Computed values

CsCl-type VFe(110) surface, 8.0 Å thick film by PBEsol -> electron work function 4.58 eV
D03 Mg3La by PBEsol -> DOS within ~0.2 eV of EF 0.485 states/eV per atom, average Fermi velocity 5.829 10⁵ m/s
Ba2CaPbO [P4/mmm] by revPBE+D3(BJ) -> DOS within ~0.4 eV of EF 0.227 states/eV per atom, Hill shear modulus 27.99 GPa, VRH Young's modulus 67.91 GPa, maximum zone-centre vibrational frequency of the computational cell 271.9 cm^-1
In [Fm-3m] by r²SCAN+D4 -> atomic volume 25.8 Å3/atom [experimental value: In (I4/mmm): volume 26.14 Å³/atom (diffraction)]
ordered W0.75Mo0.25STe [P3m1], neutral antisite S on the W sublattice (S_W) (site 2 of 3), 36-site supercell by PBE+D3(BJ) (remark: doubtful) -> net spin magnetization integrated over the cell 0.291 μ_B, largest atomic spin magnetic moment 0.075 μ_B
B4N3P(010) surface [Cm], 6.8 Å thick film by PBE -> electron affinity 4.47 eV
HfO2(010) surface [P21212], 7.7 Å thick film by optB88-vdW -> surface energy per unit area 2.94 J/m²
ordered AlP0.5As0.25Sb0.25 [P-42m], C atom occupying a P lattice site (C_P), 1-in-8 replacement by PBE -> a-axis length 5.662 Å, unit cell dimension c 5.702 Å, ⟨d⟩ from the doped site to its 4 NNs 2.019 Å, relative change in mean atomic volume -3.424 %